First-principles data

Crystal & Symmetry & System & Theory & Result & experimental value \\
\hline
rhombohedral Li$_{2}$HCl & No. 166 & - & r²SCAN & frequency of the lowest Γ-point optical mode (negative values denote imaginary frequencies) 201.8 cm⁻¹; average ε$_{∞}$ 3.144 & - \\
low quartz (SiO$_{2}$) & - & -2% biaxial strain in the (0001) plane & GGA-PBE & frequency of the lowest Γ-point optical mode (negative values denote imaginary frequencies) 125.2 cm⁻¹; average ε$_{∞}$ 2.466 & unstrained SiO2 (α-quartz, P3121): electronic permittivity = 2.4 \\
cubic ReSTe & No. 216 & - & SevenNet-0 (machine-learned potential) & frequency of the lowest Γ-point optical mode (negative values denote imaginary frequencies) 59.53 cm⁻¹ & - \\
trigonal H$_{2}$CdO$_{2}$ & No. 164 & -1.6% biaxial strain in the (0001) plane & DFT-LDA & frequency of the lowest Γ-point optical mode (negative values denote imaginary frequencies) 254.4 cm⁻¹ & - \\
PdPtSe2S2 & - & sheet, +1.5% uniaxial strain along a shortest lattice vector & GGA-PBEsol & frequency of the lowest Γ-point optical mode (negative values denote imaginary frequencies) 92.96 cm⁻¹ & - \\
trigonal SrCdZnAs$_{2}$ & No. 156 & +3% biaxial strain in the (0001) plane & SevenNet-l3i5 (machine-learned potential) & frequency of the lowest Γ-point optical mode (negative values denote imaginary frequencies) 58.71 cm⁻¹ & - \\
GeO2 & C2221 & - & GGA-PBEsol & frequency of the lowest Γ-point optical mode (negative values denote imaginary frequencies) -67.26 cm⁻¹; average ε$_{∞}$ 2.770; static refractive index n(0) averaged over directions 1.664 & GeO2 (P42/mnm): electronic permittivity = 4.4 (along c); GeO2 (amorphous): refractive index = 1.61 (at 587.1 nm) \\
orthorhombic CoCuGaSb & No. 26 & - & SevenNet-l3i5 (machine-learned potential) & frequency of the lowest Γ-point optical mode (negative values denote imaginary frequencies) 69.25 cm⁻¹ & - \\
B2NP & Cmm2 & at 6 GPa & GFN1-xTB (tight binding) & frequency of the lowest Γ-point optical mode (negative values denote imaginary frequencies) -181.0 cm⁻¹ & - \\
alpha-PbO & P4/nmm & - & rev-vdW-DF2 & frequency of the lowest Γ-point optical mode (negative values denote imaginary frequencies) 81.72 cm⁻¹ & - \\
tetragonal ordered Ga$_{0.5}$Sc$_{0.5}$N & No. 115 & - & GGA-PBEsol & frequency of the lowest Γ-point optical mode (negative values denote imaginary frequencies) 193.6 cm⁻¹; average ε$_{∞}$ 6.596 & - \\
hcp Ir & P63/mmc & -2% biaxial strain in the (0001) plane & GGA-PBEsol & frequency of the lowest Γ-point optical mode (negative values denote imaginary frequencies) 123.9 cm⁻¹ & - \\
CSi5N8 & F-43m & - & GGA-PBEsol & frequency of the lowest Γ-point optical mode (negative values denote imaginary frequencies) 291.2 cm⁻¹; average ε$_{∞}$ 5.615; static refractive index n(0) averaged over directions 2.369; optical anisotropy Δn (n$_{e}$ − n$_{o}$) 0.000 & - \\
tetragonal IrCo$_{2}$Al & No. 123 & - & PET-OMat-S (machine-learned potential) & frequency of the lowest Γ-point optical mode (negative values denote imaginary frequencies) 146.6 cm⁻¹ & - \\
AuCu3-type YSn3 & Pm-3m & on the lattice of YPb3 & PET-MAD-S 1.6 (machine-learned potential) & frequency of the lowest Γ-point optical mode (negative values denote imaginary frequencies) 34.59 cm⁻¹ & - \\
orthorhombic Sr$_{2}$CdGeO$_{5}$ & No. 25 & - & MACE-MPA-0 (machine-learned potential) & frequency of the lowest Γ-point optical mode (negative values denote imaginary frequencies) -254.8 cm⁻¹ & - \\